{"formula": "WMoRh intermetallic", "sg": "I4mm", "xc": "r2SCAN", "electronic density of states at the Fermi level N(EF) [per eV per atom]": 0.39}
{"formula": "tantalum niobium carbide TaNbC2", "sg": "R3m", "xc": "r2SCAN", "density of states at the Fermi level with spin-orbit coupling [per eV per atom]": 0.07, "spin-orbit-corrected cohesive energy E_coh [eV/atom]": 7.89}
{"formula": "yttrium tin germanide Y8Sn5Ge", "sg": "I-4", "xc": "r2SCAN", "ΔHf [eV/atom]": -0.9}
{"formula": "MgPt3 intermetallic", "sg": "Pm-3m", "xc": "r2SCAN", "volume [A^3/atom]": 15, "experiment": "MgPt3 (P4/mmm): volume = 14.00 Å³/atom (diffraction)"}
{"formula": "Ga1 P1 Si1 Sr2", "sg": "P21/m", "xc": "r²SCAN+rVV10 shifted to the HSE06 gap", "RI (long-wavelength limit)": 3.52, "electronic contribution to the dielectric constant": 12.4, "real refractive index (589 nm)": 3.35, "long-wavelength refractive-index anisotropy": 0.952, "optical birefringence at 589 nm": 0.745, "photon energy at which the direct absorption coefficient reaches 1 μm⁻¹ [eV]": 1.13}
{"formula": "Hf3VPd12 intermetallic", "sg": "P4/mmm", "xc": "r2SCAN", "volume [A^3/atom]": 16}
{"formula": "Cu9GaAl2", "sg": "P4/mmm", "xc": "r2SCAN", "ratio of absorption cross-section to particle volume for a small sphere suspended in water at wavelengths of 400 to 700 nm [μm²/μm³]": 24, "ratio of absorption cross-section to particle volume for a small sphere suspended in water at wavelengths of 700 to 1350 nm [μm²/μm³]": 1.0}
{"formula": "YbPdAl intermetallic", "sg": "Pnma", "xc": "r2SCAN", "unscreened intraband plasma energy [eV]": 3.25, "minimum unscreened plasma energy over polarizations [eV]": 1.90, "lowest bulk plasmon energy [eV]": 14.29, "plasmonic FOM (−Re ε/Im ε) at 633 nm": 0.23, "absorptance averaged over the solar spectrum in the opaque limit [%]": 35, "luminous transmittance of a 10 nm thick film [%]": 26}
{"formula": "YSc2As3", "sg": "P-3m1", "xc": "r2SCAN", "electronic density of states at the Fermi level N(EF) [per eV per atom]": 0.099}
{"formula": "HoNiGa4 intermetallic", "sg": "Cmcm", "xc": "r2SCAN", "remark": "metallic, and in good metals electrons carry most of the heat", "B/G ratio": 1.88, "longitudinal sound velocity [km s⁻¹]": 4.54, "shear wave velocity [km s⁻¹]": 2.53, "vm [km s⁻¹]": 2.82, "Debye temperature (ΘD) [K]": 329, "amorphous limit of the lattice thermal conductivity [W/m·K]": 0.82}
{"formula": "VFeRh4Zn2 intermetallic", "sg": "P4/mmm", "xc": "r2SCAN", "site-resolved magnetic moment (V) [μ_B]": 0.16, "site-resolved magnetic moment (Fe) [μ_B]": 3.46, "site-resolved magnetic moment (Rh) [μ_B]": 0.40}
{"formula": "VFePt intermetallic", "sg": "Cmcm", "xc": "r2SCAN", "calculated band gap including spin-orbit coupling [eV]": 0.00}
{"formula": "BaIn2O4", "sg": "P21/m", "xc": "r2SCAN", "C44 [GPa]": 28.9, "C55 [GPa]": 25.8, "C66 [GPa]": 52.1, "C15 [GPa]": 0.2, "C25 [GPa]": -1.6, "C35 [GPa]": 0.8}
{"formula": "barium bismuth iridium oxide Ba2BiIrO6", "sg": "Fm-3m", "xc": "r2SCAN", "electronic density of states at the Fermi level N(EF) [per eV per atom]": 0.41}
{"formula": "C15H14O2", "sg": "P-1", "xc": "r²SCAN+rVV10", "occupation n_2p per C atom": 2.8, "DOS-weighted average of E − E_VBM over occupied C 2p states [eV]": -4.50, "occupation n_1s per H atom": 0.7, "DOS-weighted average of E − E_VBM over occupied H 1s states [eV]": -5.15, "occupation n_2p per O atom": 4.4, "DOS-weighted average of E − E_VBM over occupied O 2p states [eV]": -4.09}
{"formula": "I1 O8 Sc1 Tl2", "sg": "Cmmm", "xc": "r2SCAN", "volume [A^3/atom]": 13}
{"formula": "silver gold aluminum telluride AgAuAl2Te4", "sg": "I-4", "xc": "HSE06", "calculated smallest direct gap [eV]": 1.61, "calculated band gap including spin-orbit coupling [eV]": 1.42, "calculated lowest direct energy gap with spin–orbit effects [eV]": 1.42}
{"formula": "lanthanum zinc chromium oxide La2ZnCrO6", "sg": "P-1", "xc": "r²SCAN+U", "energy above the convex hull [meV per atom]": 21, "density ρ [g/cc]": 6.84}
{"formula": "Li7SbO6", "sg": "R3", "xc": "r2SCAN", "ab-plane hole mass [mₑ]": 14, "mh* along c [mₑ]": 13}
{"formula": "C15H13NO4", "sg": "P-1", "xc": "r²SCAN+rVV10", "ΔHf [eV/atom]": -0.3}
{"formula": "Ba1 S4 Sb2", "sg": "P21/c", "xc": "r²SCAN+rVV10 shifted to the HSE06 gap", "RI (long-wavelength limit)": 2.83, "electronic contribution to the dielectric constant": 8.03, "real refractive index (589 nm)": 3.24, "long-wavelength refractive-index anisotropy": 0.325, "optical birefringence at 589 nm": 0.545, "photon energy at which the direct absorption coefficient reaches 1 μm⁻¹ [eV]": 2.32}
{"formula": "F6 K1 N1", "sg": "R-3m", "xc": "r²SCAN + spin-orbit coupling", "magnitude of the valence-band spin splitting [meV]": 0.00, "coefficient α of the SOC-induced valence-band spin splitting [eV Å]": 0.00, "magnitude of the conduction-band spin splitting [meV]": 0.00, "spin-splitting parameter α of the conduction band [eV Å]": 0.00}
{"formula": "cerium thorium titanium nitride CeThTiN4", "sg": "Cmcm", "xc": "r2SCAN", "ΔHf [eV/atom]": -1.7}
{"formula": "gold tin antimonide Au2SnSb", "sg": "P4/mmm", "xc": "r2SCAN", "calculated band gap including spin-orbit coupling [eV]": 0.00}